| formula | space group | system | lab value | method | remark | result |
|---|---|---|---|---|---|---|
| TaNiSi | P-62m | neutral Ta vacancy, 27-atom cell, from the pure elements | - | SevenNet-l3i5 (machine-learned potential) | - | ΔE_f 1.4 eV |
| Au8Cu | #139 | (0 0 1) face, 7.9 Å thick film | - | HSE06 | - | density of states within about 0.2 eV of the Fermi energy 0.245 states/eV per atom |
| wolframite-type indium vanadate | #13 | Cu_V defect, sublattice concentration 1/4 | - | vdW-DF | - | theoretical widest DOS gap near the Fermi level E_F 1.254 eV; theoretical energy gap between occupied and unoccupied states 0.166 eV |
| Hf2Zn | #139 | (1 0 0) face, 8.0 Å thick film | - | r2SCAN | - | density of states within about 0.2 eV of the Fermi energy 0.942 states/eV per atom |
| Fe2Co3Pd | #156 | Ni_Co defect (site 3 of 3), 16.7% Ni-doped | - | WC | - | density of states within about 0.4 eV of the Fermi energy 1.224 states/eV per atom; near-E_F spin polarization -35.71 %; net spin magnetization integrated over the cell 19.26 μ_B; max. atomic spin moment m_s 2.610 μ_B |
| Hf2In5 | #127 | (1 0 0) face, 5.1 Å thick film | - | r²SCAN+SOC | - | work function 4.3 eV |
| Pb2Sn2S3Te | P-1 | neutral S vacancy (next to 2 Pb and 4 Sn), 32-atom cell, from the pure elements | - | PET-OMAD-S (machine-learned potential) | - | ΔE_f 1.9 eV |
| HfVO4 | #13 | (0 1 0) face, 15.3 Å thick film | - | r²SCAN+D3(BJ)-ATM | - | VBM depth below vacuum 5.5 eV |
| NbWMo2Si2Ge6 | #44 | - | - | SevenNet-l3i5 (machine-learned potential) | - | compression modulus 166 GPa |
| ScRu2Ge2 | I4/mmm | neutral Ru vacancy, 25-atom cell | - | r²SCAN+SOC | - | density of states within about 0.4 eV of the Fermi energy 0.568 states/eV per atom |
| ordered Ga0.6Al0.4P0.4Sb0.6 | #8 | (0 1 0) face, 4.1 Å thick film | - | N12-SX | - | electron affinity χ 3.3 eV |
| HfNbCSn | P-3m1 | (11-20) surface, 8.2 Å film | - | HSE06 | - | theoretical band-gap energy 0.0 eV |
| Pb2CdSTe2 | #164 | (11-20) face, 13.0 Å thick film | - | optB86b-vdW | doubtful: the cells may differ in a second way, such as a distortion that only some of them made, so their differences needn't come from the stated change | VBM depth below vacuum 4.9 eV |
| Y3MnAlS7 | P63 | - | - | r2SCAN | - | net spin magnetization integrated over the cell 10 μ_B; max. atomic spin moment m_s 4.355 μ_B |
| Zr2Ti5NiSi8 | Pm | - | - | r2SCAN | - | cell length a 6.477 angstrom; b lattice parameter 3.669 angstrom; c-axis length 10.21 angstrom |
| WMoC | #164 | - | - | PBEsol | - | enthalpy of formation -0.1 eV per atom |
| Hf6ZnSn2 | - | (10-10)-oriented film, ~13 Å thick, indexed on the ordered crystal's axes, outermost Sn replaced by Pb | - | vdW-DF3-opt2 | doubtful: the average over energy may be far from the value at the Fermi level itself, and can even change the other way | density of states within about 0.2 eV of the Fermi energy 1.067 states/eV per atom |
| LaScAl2 | #123 | - | - | BLYP | - | density of states within about 0.2 eV of the Fermi energy 0.582 states/eV per atom; average Fermi velocity 3.790 10⁵ m/s |
| ordered InP0.25As0.25Sb0.5 | #38 | S_As defect, sublattice concentration 1/4 | - | r²SCAN+SOC | - | substitution energy 0.0 eV |
| Al2AsBi | #122 | As_Al^0 defect, pure-element reservoirs, 32-atom supercell | - | PET-OMat-S (machine-learned potential) | - | ΔE_f 1.3 eV |
| Y4SnBi2 | #122 | Al_Sn defect, sublattice concentration 1/4 | - | PBEsol | - | substitution energy 1.2 eV |
| Ba6Ni5O15 | R32 | - | - | PBE0 | - | theoretical widest DOS gap near the Fermi level E_F 3.148 eV; theoretical energy gap between occupied and unoccupied states 3.148 eV; max. atomic spin moment m_s 1.701 μ_B |
| Sc5CuS8 | #216 | Vac_Sc^0 defect (4-fold site), pure-element reservoirs, 28-atom supercell | - | SevenNet-0 (machine-learned potential) | - | ΔE_f 6.1 eV |
| Cs2SrSn2S4 | #12 | - | - | LDA | - | VRH shear modulus G 13.01 GPa; VRH Young's modulus 33.99 GPa; ν_H 0.306; longitudinal wave velocity of the polycrystalline aggregate 3.241 km/s; shear sound speed (polycrystalline) 1.713 km/s |
| ScB2C | #51 | P_C defect, sublattice concentration 1/8 | - | r2SCAN | - | cell length a 5.758 angstrom; b lattice parameter 3.363 angstrom; c-axis length 4.197 angstrom; ⟨d_NN⟩ (dopant site, 2-fold coordination) 1.873 angstrom; ΔV_atom/V_atom 4.335 % |
| BaCuSn | P4/nmm | (100) surface, 7.0 Å film | - | PBEsol | - | work function 2.8 eV |
| ordered K0.5Na0.5TcCl6 | #166 | - | - | PET-MAD-S 1.6 (machine-learned potential) | - | VRH shear modulus G 2.29 GPa; VRH Young's modulus 6.51 GPa; second-order elastic constant C11 17.63 GPa; second-order elastic constant C12 9.32 GPa; second-order elastic constant C13 10.05 GPa; second-order elastic constant C33 30.32 GPa |
| FeGaGe | #70 | (0 1 0) face, 8.5 Å thick film | - | HSE06 | doubtful: it includes the strain energy of another functional's geometry | E_surf 0.8 J/m² |
| UPt2Si2 | #69 | - | UPt2Si2 (P4/nmm): ordered moment 1.93 μB (for U, the component along c, beside a modulation of 0.72 μB, at 2.3 K, by neutron diffraction, on a single crystal) | PBEsol | - | max. atomic spin moment m_s 1.932 μ_B |
| Ta2NiPd3Au2 | #21 | - | - | PBEsol | - | compression modulus 231 GPa |
| W2Mo5CrN8 | #156 | C_N defect (site 5 of 8), 12.5% C-doped | - | r²SCAN+rVV10 | - | density of states within about 0.4 eV of the Fermi energy 0.421 states/eV per atom |
| IrPtGe4 | I41/amd | - | - | PBEsol | - | compression modulus 147 GPa |